Simulation summary

SrIrSi in P4/nmm, neutral Sr vacancy, 24-atom cell by optB88-vdW -> density of states N(E) averaged over approximately E_F ± 0.4 eV 0.499 states/eV per atom
SiO2 in Cmc2_1, O-site N (N_O) (site 2 of 5), 1 in 16 by r2SCAN+D3(BJ)-ATM -> total spin magnetic moment of the cell 1 Bohr magnetons, maximum site-projected spin moment 0.609 Bohr magnetons
SrPuO4(11-20) slab in R-3m, 5.8 Å film by DFT-HSE06 (remark: doubtful: it includes the strain energy of another functional's geometry) -> E_surf 0.5 J/m2
Mg4IrRhGe2 in P-6m2 by DFT-r2SCAN -> length of lattice vector a 4.269 Å, unit cell dimension c 8.761 Å, mass per unit volume 6.456 g cm⁻³, mean nearest-neighbour (NN) spacing 2.664 Å, closest atom–atom distance 2.465 Å
Rb2PdHg2Cl8 in C2/m, neutral Hg monovacancy (V_Hg), 26-atom cell, from the pure elements by DFT-HSE06 -> defect formation enthalpy ΔH_f 2.1 eV
LuZnSn2, (100) slab, about 8 Å thick, with Y for the outermost Lu by SG4 -> computed electronic band gap 0.0 eV
Pt3CuAl6(11-20) slab in P3m1, 8.4 Å film by HSE03 -> work function Φ 4.7 eV
Zr4ZnGaC2(11-20) slab in P-6m2, 4.9 Å film by DFT-r2SCAN -> E_surf 2.0 J/m2
Hg4TeSO8 in P2 by r2SCAN+D3(BJ) -> average layer-to-layer distance 4.565 Å
Sc6As2S(010) slab in C2/m, 5.6 Å film by DFT-PBEsol -> E_surf 1.5 J/m2
RbKAuSb in Amm2, Au-site Ni (Ni_Au), 1 in 8 by DD-RSH-CAM -> total spin magnetic moment of the cell 1 Bohr magnetons, maximum site-projected spin moment 1.029 Bohr magnetons
Cr3Ni5 in Cmmm, Ni-site Co (Co_Ni) (site 1 of 3), 1 in 20 by DFT-PBEsol (remark: doubtful) -> length of lattice vector a 6.939 Å, unit-cell edge length b 7.212 Å, unit cell dimension c 3.436 Å, mean dopant-site bond length (CN = 12) 2.470 Å, per-atom volume change ΔV/V_0 -0.094 %
LaRuSbO6 in P312, Ru-site Bi (Bi_Ru), 1 in 6 by r2SCAN+rVV10 -> total spin magnetic moment of the cell 11 Bohr magnetons, maximum site-projected spin moment 1.472 Bohr magnetons
NaAgC2(110) slab in P4/mmm, 7.9 Å film by DFT-HSE06 -> computed electronic band gap 3.0 eV
Cu3TaSSe3 in R3m by DFT-r2SCAN -> mass per unit volume 5.971 g cm⁻³, mean nearest-neighbour (NN) spacing 2.365 Å, length of lattice vector a 7.892 Å, unit cell dimension c 9.909 Å, mean bond length at the Cu site for 4-fold coordination 2.429 Å
V2Al3(100) slab in P4/m, 9.0 Å film by DFT-HSE06 -> work function Φ 3.8 eV
Ca3Mg2NbO6 in C2 by SevenNet-0 (machine-learned potential) -> mean atomic volume 12 Å3/atom
Ca5Ge3O in Fmmm, Ge-site Co (Co_Ge) (8-fold site), 1 in 12 by DFT-r2SCAN -> density of states N(E) averaged over approximately E_F ± 0.4 eV 0.450 states/eV per atom, DOS spin polarization near E_F -2.66 %, total spin magnetic moment of the cell 4.789 Bohr magnetons, maximum site-projected spin moment 2.042 Bohr magnetons
CaRh2P2 in I4/mmm, Rh-site Au (Au_Rh), 1 in 10 by DFT-PBEsol -> substitution energy 1.9 eV
Cd2HgTe3 in Cc, (010) surface, 6.9 Å film by optB88-vdW -> EA 4.1 eV
CsAlTe2(100) slab in C2/c, 11.1 Å film by sX-LDA -> computed electronic band gap 2.0 eV
NaO3(010) slab in Imm2, 8.1 Å film by DFT-HSE06 -> computed electronic band gap 0.0 eV
scheelite-type SrMoO4 in I41/a by DFT (LDA) -> computed width of the largest electronic gap close to E_F 3.695 eV, computed highest occupied to lowest unoccupied eigenvalue gap 3.695 eV
monoclinic wolframite ScNbO4, Sc-site Li (Li_Sc), 1 in 8 by DFT-HSE06 -> computed width of the largest electronic gap close to E_F 3.128 eV, computed highest occupied to lowest unoccupied eigenvalue gap 1.868 eV, total spin magnetic moment of the cell 2 Bohr magnetons, maximum site-projected spin moment 0.809 Bohr magnetons; vs experiment: undoped ScNbO4 (monoclinic wolframite-type, P2/c): band gap = 4.8 eV (powder, UV-vis diffuse reflectance)
Co2PtPd(100) slab in P4/nmm, 6.6 Å film by GAM -> density of states N(E) averaged over approximately E_F ± 0.2 eV 1.280 states/eV per atom, DOS spin polarization near E_F -75.27 %, maximum site-projected spin moment 2.139 Bohr magnetons
LaCO3F in P-62m by DFT-PBEsol -> enthalpy of formation -2.8 eV atom⁻¹
KIO2F2 in Pca2_1, I-site Ge (Ge_I), 1 in 4 by r2SCAN+D3(BJ)-ATM -> total spin magnetic moment of the cell 1 Bohr magnetons, maximum site-projected spin moment 0.315 Bohr magnetons
Sc6PtSn2 in P31m, neutral Sc monovacancy (V_Sc) (13-fold site), 27-atom cell by DFT-r2SCAN -> density of states N(E) averaged over approximately E_F ± 0.4 eV 1.063 states/eV per atom
Nb4Co3IrPb4 in P-43m by DFT-r2SCAN -> G_H 62.98 GPa, isotropic Young's modulus in the Voigt–Reuss–Hill (VRH) scheme 166.9 GPa, E_mix (ref. NbIrPb and NbCoPb, both F-43m) 13.84 meV/atom, ν_H 0.325, polycrystalline longitudinal elastic wave velocity v_l 4.591 km/s, transverse sound velocity v_t of the polycrystalline aggregate 2.339 km/s
Cd3Sn2PbAs3Sb3 in Cm by DFT-r2SCAN -> density of states N(E) averaged over approximately E_F ± 0.4 eV 0.117 states/eV per atom, G_H 17.71 GPa, isotropic Young's modulus in the Voigt–Reuss–Hill (VRH) scheme 46.75 GPa, E_mix (ref. CdSnAsSb and CdPbAsSb, both R3m) -0.721 meV/atom, ν_H 0.320, polycrystalline longitudinal elastic wave velocity v_l 3.362 km/s
LiO8 in P-1, Li-site K (K_Li), 1 in 4 by SOGGA (remark: doubtful: the average over energy may be far from the value at the Fermi level itself, and can even change the other way) -> density of states N(E) averaged over approximately E_F ± 0.4 eV 0.309 states/eV per atom
K2CdSnS4 in C2, neutral S monovacancy (V_S) (site 1 of 2), 32-atom cell by DFT-PBEsol -> computed width of the largest electronic gap close to E_F 1.753 eV, computed highest occupied to lowest unoccupied eigenvalue gap 1.753 eV; vs experiment: undoped K2CdSnS4 (monoclinic): band gap = 2.2 eV